Computed values

Hg5Cd12GeSe6S12 (Cm), no spin by r2SCAN+rVV10 -> cell volume per atom 26.3 Å³/atom
Ba$_{3}$Nb$_{8}$O$_{11}$F$_{2}$ (I4/mmm) by r²SCAN -> cell volume per atom 14.1 Å³/atom
Zr$_{32}$N$_{43}$ (C2/m) by r²SCAN -> cell volume per atom 13.3 Å³/atom
Na$_{5}$InC$_{12}$(BH$_{4}$)$_{2}$ (P2$_{1}$/m) by r2SCAN+rVV10 -> cell volume per atom 11.6 Å³/atom
Ba$_{7}$I$_{2}$F$_{12}$ (P-6) by r²SCAN -> cell volume per atom 20.8 Å³/atom
Ti$_{3}$O$_{3}$N$_{2}$ (C2/c) by HSE -> cell volume per atom 10.6 Å³/atom
luzonite-type In$_{0.25}$Ga$_{0.75}$As by r2SCAN+rVV10 -> cell volume per atom 23.9 Å³/atom
Hf$_{2}$AuB$_{3}$ (Cmcm) by r²SCAN -> cell volume per atom 11.9 Å³/atom
BaSc$_{4}$OsIrIn (Cmcm), treated as non-magnetic by r2SCAN+rVV10 -> cell volume per atom 24.5 Å³/atom
CoCu$_{10}$Si (I4/mmm) by r²SCAN -> cell volume per atom 11.5 Å³/atom
Cs8NbMo3O16 (P-1) by r2SCAN+U -> cell volume per atom 23.4 Å³/atom
CaSnO3 (Pnma) by HSE -> cell volume per atom 12.3 Å³/atom; vs expt.: volume = 12.42 Å³/atom (diffraction)